Ca₂NbSnO₆ (space group I4/m, #87), under 5 GPa; r²SCAN; density of states within about 0.2 eV of the Fermi level 0.748 states/eV per atom
ordered W₀.₅Mo₀.₅Se₂ (space group Pmma, #51), under biaxial strain of +1% in the (001) plane; LDA; calculated smallest direct gap 1.068 eV; vs measured: unstrained W0.5Mo0.5Se2 (alloy, P63/mmc): smallest direct gap = 1.6 eV (80 K, reflectance)
Ta3Si3C5 (space group Cm); GGA-PBEsol; volume 10 Å³/atom
ordered InP₀.₅As₀.₅ (space group P4̄m2, #115); HSE06 (remark: doubtful: it includes the strain energy of another functional's geometry); energy relative to the R3m order -1.261 meV/atom
LaBi3O8 (space group Cm), +4.5% biaxial strain in the (100) plane; vdW-DF2; hole mass (harmonic mean over directions) 2.633 m_e
YGaO3 (space group C2/m); SevenNet-l3i5 (machine-learned potential); bulk modulus 128 GPa
CuInSe2, sheet; SCAN; electron affinity 4.0 eV
Pb₂SbPO₆ (space group Pmm2, #25); MACE-MPA-0 (machine-learned potential); lowest optical phonon at the zone centre (negative if imaginary) -534.5 cm⁻¹
NaLiSbNbO₆ (space group R3, #146); GGA-PBE; volume 11 Å³/atom
Y₃AlN₄ (space group Pm, #6); r²SCAN; mean electron mass 0.36 m_e
PbVGe2 (space group P3m1), on the lattice of PbSiGe2; GGA-PBE; density of states within about 0.4 eV of the Fermi level 0.726 states/eV per atom; spin polarisation near the Fermi level 7.25 %; largest spin moment on one atom 0.691 μB
MnHg (space group Pm3̄m, #221), same cell size and shape as MnPd; r²SCAN; calculated band gap 0.0 eV